Within r²SCAN, CdMg3SeTe4Zn (#8) is found to have a static relative permittivity of 8.7.
Within GGA-PBEsol, EuSe2 (europium diselenide) (#129) is found to have a lattice parameter a of 4.027 angstrom, a c of 8.581 angstrom, a mass density of 7.394 g/cm³, a mean NN distance of 2.902 angstrom and a shortest Eu nearest-neighbor distance of 2.929 angstrom.
CdHgS3Zn (#156) was studied in DFT-LDA, where its min. optical phonon freq. at Γ (imag. as negative) equals 20.04 1/cm.
Within SevenNet-l3i5 (machine-learned potential), Ca2GaIr4Si3 (#115) is found to have an elastic modulus C44 of 32.92 GPa, a polycrystalline Poisson's ratio ν (Hill average) of 0.393, an aggregate compressional wave velocity V_P of 4.678 km/s, a v_t (polycrystal) of 1.965 km/s and a Debye temperature from elastic constants of 255.3 K.
GePt2Si2 (#194) (constrained to the Pt2SnSi2 lattice) was studied in r²SCAN, where its mean NN distance equals 2.509 angstrom and its average distance from the Ge site to its 6 nearest neighbors equals 2.757 angstrom.
AuCaCd3 (#107) was studied in GGA-PBEsol, where its min. optical phonon freq. at Γ (imag. as negative) equals 62.89 1/cm.
Ti (Pm-3n) was studied in GGA-PBEsol, where its V/N equals 16.7 Å³ per atom. Experimentally, Ti (P63/mmc) has a volume of 17.66 Å³/atom (diffraction).
Within HISS, CrMn2S6Si (#146) is found to have a total magnetic moment per atom of 1.20 μB/atom.